DFT results

formula  symmetry  case  functional  remark  theoretical band gap [eV]  observed
2H-Si  -  -  HSE06@PBE  -  0.97  band gap = 1.2 eV (4-layer polytype, optical transmission)
delta-ZnCl$_2$  -  uniaxial strain ∥ [010]: -0.8%  vdW-DF-cx  -  4.47  -
Fe$_2$CoNi  P4/mmm, No. 123  under biaxial strain of -0.5% in the (001) plane  DFT (PBEsol)  -  0.00  -
ZrHf$_7$Si$_8$  Pmmm, No. 47  using the ZrTi$_7$Si$_8$ cell parameters  DFT-LDA  -  0.00  -
Ga$_3$AlN$_4$  Pm, No. 6  -2.25% biaxial strain parallel to (001), zero out-of-plane strain  GW (G0W0 from PBE)  -  4.07  Al0.25Ga0.75N (alloy): optical gap = 4.2 eV (film, nanostructure, 10 K, approximate absorption edge, waveguide layer in GaN quantum dot heterostructure, photoluminescence excitation)
Al$_2$SeS  P3m1, No. 156  under biaxial strain of +0.8% in the (0001) plane  HSE06 hybrid DFT  -  1.95  -
Pb2ZrSnO6  Cm  +2.4% biaxial strain in the (001) plane, other dimensions held  HSE06@PBE  doubtful: the step to a band edge, which was taken from another method's bands, may not hold here  3.59  -
Cs$_3$CdBr$_5$  I4/mcm, No. 140  using the Cs$_3$ZnBr$_5$ cell parameters  HSE06 hybrid DFT  -  4.34  -